K₄Pd₂S₃O₃ (Cm) by HSE06 hybrid DFT → calculated Eg 1.71 eV
Ca2SSe (R-3m) by mBJ → calculated Eg 3.04 eV
CaMgK₂I₆ (Pm), using the CaMgTl₂I₆ cell parameters by HISS → calculated Eg 4.37 eV
Zn₃InAlS₆ (R3m) by GW (G0W0@HSE06) → calculated Eg 1.00 eV
K4GaBr5 (I4), +1% biaxial strain in the (001) plane by rSCAN → calculated Eg 3.86 eV
Y₂Fe₂CSi₂ (C2/m), P = 1.5 GPa by optB88-vdW → calculated Eg 0.00 eV [lab value: Y2Fe2CSi2 (C2/m) at ambient pressure: band gap = 0 eV (a metal, no gap)]
Li₂Ga₂SeTe₃ (C2) by HSE06 hybrid DFT → calculated Eg 2.63 eV
LaPtCu₂ (R3m) by WC → calculated Eg 0.00 eV
Lu2ScInGaN5 (Imm2) by r2SCAN-L → calculated Eg 1.33 eV
In₃Ga₂Sb₃Te₃ (Pmm2) by HSE06 hybrid DFT → calculated Eg 0.68 eV
Ba₂Sc₂Ag₂Te₅Se (Amm2) by HSE06 hybrid DFT → calculated Eg 1.15 eV
Pt₄S₇Te (R3m), using the Mo₄S₇Te cell parameters by HSE06 hybrid DFT → calculated Eg 0.80 eV